Cd3SiO5 (P4/nmm): calculated and measured properties

### Lattice constant a
| source | value | notes |
|---|---|---|
| DFT-PBE | 6.924 Å | calculated |
| DFT-PBEsol | 6.817 Å | calculated |
| lab | 6.835 Å | X-ray diffraction |

### Lattice constant c
| source | value | notes |
|---|---|---|
| DFT-PBE | 5.075 Å | calculated |
| DFT-PBEsol | 5.02 Å | calculated |
| lab | 4.954 Å | - |